First-principles data

## Zr₃Mo₃As₂P [P-62m]
GGA-PBE results
V/N: 16.8 Å^3/atom

## CaCu5-type SrPt₅
r²SCAN results
V/N: 18.7 Å^3/atom
expt.: volume = 18.35 Å³/atom (diffraction)

## K₃Cd₂ZnSb₃ [Cmcm]
r2SCAN+rVV10 results
V/N: 32.6 Å^3/atom

## KNO3 [P63mc]
r²SCAN results
V/N: 15.6 Å^3/atom
expt.: KNO3 (R3m): volume = 15.92 Å³/atom (diffraction)